{"formula": "monoclinic W3SiGe5", "sg": "C2", "xc": "DFT-PBEsol", "bulk modulus [GPa]": 198}
{"formula": "rock-salt SnTe", "sg": "Fm-3m", "xc": "rev-vdW-DF2", "bulk modulus [GPa]": 41, "observed": "bulk modulus 37.8 GPa (isotropic average of measured elastic constants)"}
{"formula": "cubic Hg4PoTe3", "sg": "Pm-3m", "xc": "DFT-PBEsol", "bulk modulus [GPa]": 58}
{"formula": "Ag2PdF4", "sg": "P21/c", "xc": "DFT-PBEsol", "bulk modulus [GPa]": 61}
{"formula": "monoclinic Be2MgZnGe4N8", "sg": "Pm", "xc": "SevenNet-0 (machine-learned potential)", "bulk modulus [GPa]": 168}
{"formula": "monoclinic GdBiSO2", "sg": "Cm", "xc": "MACE-MPA-0 (machine-learned potential)", "bulk modulus [GPa]": 58}
{"formula": "monoclinic Cd3ZnS3Se", "sg": "Cm", "xc": "SevenNet-l3i5+D3(BJ) (machine-learned potential)", "bulk modulus [GPa]": 59}
{"formula": "monoclinic Pb4SSe3", "sg": "P21/m", "xc": "DFT-PBEsol", "bulk modulus [GPa]": 55}
{"formula": "monoclinic Cu4Co2SiGeO10", "sg": "Cm", "xc": "PET-OMat-S (machine-learned potential)", "bulk modulus [GPa]": 104}
{"formula": "tetragonal Li2AgAsSe4", "sg": "I-42m", "xc": "PET-MAD-S 1.6 (machine-learned potential)", "bulk modulus [GPa]": 33}
{"formula": "orthorhombic La2SnO5", "sg": "Pbam", "xc": "DFT-HSE06", "bulk modulus [GPa]": 160}
{"formula": "tetragonal Ti8AgPdZn2", "sg": "I4/mmm", "xc": "DFT-r2SCAN", "bulk modulus [GPa]": 130}
{"formula": "triclinic K4InGa3S8", "sg": "P1", "xc": "MACE-MPA-0 (machine-learned potential)", "bulk modulus [GPa]": 27}
{"formula": "monoclinic In2HfSiO7", "sg": "Cm", "xc": "MACE-MPA-0 (machine-learned potential)", "bulk modulus [GPa]": 112}
{"formula": "Gd2Ni8SiGe", "sg": "Immm", "xc": "MACE-MPA-0 (machine-learned potential)", "bulk modulus [GPa]": 151}
{"formula": "cubic Ti4Ni3PtGe4", "sg": "P-43m", "xc": "HISS", "bulk modulus [GPa]": 176}